Volume: theory against experiment

C13H6F4O4S (P212121)
- calculated, rVV10: 10.61 Å³/atom
- calculated, SevenNet-0+D3(BJ) (machine-learned potential): 10.85 Å³/atom
- expt.: 10.89 Å³/atom (120 K, diffraction)

C18H20 (P21/c)
- calculated, r2SCAN+rVV10: 8.22 Å³/atom
- expt.: 8.62 Å³/atom (296 K, diffraction)
- expt.: 8.95 Å³/atom (298 K, diffraction)
- expt.: 9.43 Å³/atom (180 K, diffraction)

CrVMoO7 (P-1)
- calculated, r2SCANh: 13.83 Å³/atom
- calculated, DFT (r2SCAN): 13.9 Å³/atom
- calculated, hybrid DFT (HSE06): 13.97 Å³/atom
- expt.: 13.93 Å³/atom (293 K, diffraction)
- expt.: 13.91 Å³/atom (153 K, diffraction)

Na8SnSb4 (Fd-3m)
- calculated, r2SCAN+rVV10: 30.65 Å³/atom
- expt.: 31.27 Å³/atom (diffraction)

K2Hg3Sn2S8 (Aea2)
- calculated, PBE0: 29.06 Å³/atom
- calculated, DFT (r2SCAN): 28.29 Å³/atom
- calculated, hybrid DFT (HSE06): 29.14 Å³/atom
- expt.: 27.20 Å³/atom (293 K, diffraction)

Gd3FeGaS7 (P63)
- calculated, DFT (r2SCAN): 20.94 Å³/atom
- calculated, PBE+U: 20.7 Å³/atom
- expt.: 20.78 Å³/atom (293 K, diffraction)

ErCu(TeO3)2Br (P21/c)
- calculated, DFT (r2SCAN): 16.73 Å³/atom
- calculated, r2SCAN+U: 16.78 Å³/atom
- expt.: 16.88 Å³/atom (293 K, diffraction)

spinel ZnCr2S4 (Fd-3m)
- calculated, DFT (r2SCAN): 17.88 Å³/atom
- calculated, DFT-PBEsol: 17.22 Å³/atom
- calculated, DFT-PBE: 18.04 Å³/atom
- expt.: 17.78 Å³/atom (diffraction)
- expt.: 17.72 Å³/atom (diffraction)